PET-OMat-S (machine-learned potential) gives beta-tin nitride (space group P63/m) (remark: without LO-TO splitting) a highest zone-center phonon frequency of 735 cm-1. MACE-MPA-0 (machine-learned potential) predicts that AsO6Pb2Sc (space group P4/mmm) (remark: without LO-TO splitting) has a highest zone-center phonon frequency of 678 cm-1. PET-MAD-S 1.6+D3(BJ) (machine-learned potential) gives ordered In0.5Ga0.5P0.5As0.5 (space group Pmm2) (-1% biaxial strain in the (100) plane) (remark: without LO-TO splitting) a highest zone-center phonon frequency of 330 cm-1. DFT (LDA) gives Ge2Si (space group P-3m1) (remark: without LO-TO splitting) a highest zone-center phonon frequency of 408 cm-1. DFT-PBEsol predicts that cubic boron arsenide (remark: without LO-TO splitting) has a highest zone-center phonon frequency of 693 cm-1. When BAs (F-43m) is measured, the highest zone-centre phonon is 698 cm⁻¹ (zinc blende, single crystal, 294 K, Raman spectroscopy). PET-OMAD-S+D3(BJ) (machine-learned potential) gives Hg7S4Se3 (space group R3m) (remark: without LO-TO splitting) a highest zone-center phonon frequency of 282 cm-1. DFT-PBE gives hcp aluminum (remark: without LO-TO splitting) a highest zone-center phonon frequency of 295 cm-1. DFT (r2SCAN) gives cubic BaTiO3 (space group Pm-3m) (remark: without LO-TO splitting) a highest zone-center phonon frequency of 470 cm-1. Experiment gives BaTiO3 (tetragonal perovskite, P4mm) a highest zone-centre phonon of 520 cm⁻¹ (powder, 300 K, Raman spectroscopy). DFT-PBEsol predicts that a sheet of MoS2 (remark: without LO-TO splitting) has a highest zone-center phonon frequency of 472 cm-1. PET-OMat-S (machine-learned potential) gives NiPtSi3 (space group P3m1) (remark: without LO-TO splitting) a highest zone-center phonon frequency of 340 cm-1. MACE-MPA-0+D3(BJ) (machine-learned potential) gives ordered In0.4Al0.6P0.4As0.6 (space group R3m) (at 8 GPa) (remark: without LO-TO splitting) a highest zone-center phonon frequency of 463 cm-1. SevenNet-l3i5 (machine-learned potential) gives O2PbSeTi (space group P4/mmm) (remark: without LO-TO splitting) a highest zone-center phonon frequency of 353 cm-1. r2SCAN+D3(BJ) predicts that CuAu-ordered Al0.5Ga0.5N (+1% biaxial strain in the (001) plane) (remark: without LO-TO splitting) has a highest zone-center phonon frequency of 703 cm-1. MACE-MPA-0 (machine-learned potential) gives ordered Ta0.25Nb0.75N (space group P-6m2) (remark: without LO-TO splitting) a highest zone-center phonon frequency of 624 cm-1. PET-OMAD-S (machine-learned potential) gives Pb3Nb2O8 (space group C2) (remark: without LO-TO splitting) a highest zone-center phonon frequency of 790 cm-1. DFT-PBE predicts that indium antimonide (space group P4/mmm) (remark: without LO-TO splitting) has a highest zone-center phonon frequency of 80 cm-1. Measurements on InSb (zinc blende, F-43m) find a highest zone-centre phonon of 180 cm⁻¹ (Raman spectroscopy). DFT-PBE gives wurtzite gallium arsenide (remark: without LO-TO splitting) a highest zone-center phonon frequency of 254 cm-1. Measurements on GaAs (P63mc) find a highest zone-centre phonon of 267 cm⁻¹ (nanostructure, Raman scattering at room temperature). MACE-MPA-0 (machine-learned potential) predicts that Ba2PbSnO6 (space group Fm-3m) (at 6 GPa) (remark: without LO-TO splitting) has a highest zone-center phonon frequency of 735 cm-1. DFT-PBEsol gives CdGeLi2O4 (space group C2/m) (remark: without LO-TO splitting) a highest zone-center phonon frequency of 587 cm-1. DFT-PBEsol gives In2SiGeO7 (space group Cm) (remark: without LO-TO splitting) a highest zone-center phonon frequency of 1060 cm-1. DFT-PBEsol gives C2SiTa (space group R3m) (remark: without LO-TO splitting) a highest zone-center phonon frequency of 721 cm-1. PET-MAD-S 1.6 (machine-learned potential) predicts that Pb6S3SeTe2 (space group C2/m) (remark: without LO-TO splitting) has a highest zone-center phonon frequency of 183 cm-1. SevenNet-0 (machine-learned potential) gives MnWSn (space group P63/mmc) (remark: without LO-TO splitting) a highest zone-center phonon frequency of 241 cm-1. PET-OMAD-S (machine-learned potential) gives O10Ta3V (space group Amm2) (remark: without LO-TO splitting) a highest zone-center phonon frequency of 1009 cm-1.